First-principles data

| crystal | space group | case | method | remark | result | measured |
|---|---|---|---|---|---|---|
| ordered AlAs₀.₇₅Sb₀.₂₅ | Amm2 | - | mBJ | - | electron effective mass m* 0.18 mₑ | - |
| WTiN₂ | Pmm2 | - | DFT-LDA | doubtful: differences from other cells or methods may come from unequal k-meshes, smearings or other settings | lowest optical phonon frequency at Γ (imaginary shown as negative) 250.7 cm⁻¹ | - |
| RuTaCN | P6̄ | - | vdW-DF2 | doubtful: it includes the strain energy of another functional's geometry | formation energy from the elements 0.0 eV/atom | - |
| SiO2 | Pccn | +3% biaxial strain in the (100) plane, other dimensions held | GGA-PBEsol | - | calculated smallest valence-to-conduction band gap at the same k-point 5.094 eV | unstrained SiO2 (P42/mnm): optical gap 8.75 eV (single crystal, 290 K, optical absorption threshold) |
| ZrN | P63/mmc | +1% uniaxial strain along [0001] | PBEsol+SOC | - | mean density of states in a window of roughly ±0.2 eV centred on EF 0.403 states/eV per atom; average vF 4.499 10⁵ m/s | - |
| VOF₃ | Pnc2 | - | PBE+D3(BJ) | doubtful | electron effective mass m* 5.26 mₑ | - |
| MgPbS₂ | P3m1 | - | r²SCAN+rVV10 | - | unit-cell parameter a 4.059 angstrom; unit-cell parameter c 7.782 angstrom; ρ_calc 4.420 g/cm^3; average nearest-neighbor distance 2.535 angstrom | - |
| CsCuO | I4/mmm | - | RPBE | doubtful: it includes the strain energy of another functional's geometry | formation energy from the elements -1.0 eV/atom | - |
| Al₂LuYO₆ | R3 | - | r²SCAN | doubtful | directional harmonic mean hole mass ⟨1/mh*⟩⁻¹ 1.763 mₑ | - |
| Ga₄TeSeS₂ | P3m1 | +1.5% isotropic strain within the (0001) plane | DFT-LDA | - | atomic volume 24 Å^3/atom | - |
| SnZnTe2 | R-3m | at 3 GPa | MACE-MPA-0 (machine-learned potential) | - | atomic volume 26 Å^3/atom | - |
| Nb₃WS₈ | P6̄m2 | +2% (0001) biaxial strain, out-of-plane dimension fixed | DFT-LDA | doubtful | mean density of states in a window of roughly ±0.4 eV centred on EF 0.529 states/eV per atom | - |
| HgMnS₂ | P4̄m2 | - | GGA-PBE | not the ground state | magnetization M 1.2 μB/atom | - |
| Sc3GaAlN5 | I4mm | +1.5% biaxial strain in the (001) plane | GGA-PBEsol | - | total energy per atom referenced to zero strain 5.536 meV/atom; average in-plane normal stress (+ tensile, − compressive) 5.666 GPa | - |
| YInGaN3 | I4mm | - | GGA-PBE | - | ρ_calc 6.816 g/cm^3; average nearest-neighbor distance 2.132 angstrom; unit-cell parameter a 3.379 angstrom; unit-cell parameter c 13.46 angstrom; average of the 6 shortest interatomic distances from the Y site 2.376 angstrom | - |
| NbV₂TiO₈ | Cmmm | +1.2% isotropic strain within the (100) plane | r²SCAN | - | atomic volume 11 Å^3/atom | - |
| TlPd₅As | P4/mmm | -1% uniaxial deformation along [100] | GGA-PBEsol | - | mean density of states in a window of roughly ±0.2 eV centred on EF 0.149 states/eV per atom; total energy per atom referenced to zero strain 0.574 meV/atom; uniaxial stress (+ tensile, − compressive) -1.065 GPa | - |
| W₂Ta₂Ge₃Si₅ | Pm | - | DFT-LDA | - | mean density of states in a window of roughly ±0.4 eV centred on EF 0.241 states/eV per atom | - |
| CuInAg | I4mm | - | rev-vdW-DF2 | - | mean density of states in a window of roughly ±0.2 eV centred on EF 0.262 states/eV per atom | - |
| GaLuO₃ | P6₃/mmc | -0.5% isotropic strain within the (0001) plane | PBEsol+D3(BJ) | - | atomic volume 12 Å^3/atom | - |
| ordered Ge₀.₂₅Si₀.₇₅ | P3m1 | -2% isotropic strain within the (101̄0) plane | Tersoff (force field) | - | lowest optical phonon frequency at Γ (imaginary shown as negative) 138.5 cm⁻¹ | - |
| ordered In₀.₅Ga₀.₅As | P3m1 | -1% isotropic strain within the (0001) plane | revTPSS | - | calculated VBM–CBM gap 0.0 eV | unstrained In0.5Ga0.5As (alloy, F-43m): band gap 0.75 eV |
| MoCr₂O₉ | P4/mmm | - | PET-OMat-S (machine-learned potential) | without LO-TO splitting | top zone-centre optical mode 705 cm⁻¹ | - |
| wurtzite GaAs | P63mc | - | r²SCAN | - | atomic volume 23 Å^3/atom | GaAs (F-43m): volume 22.59 Å³/atom (diffraction) |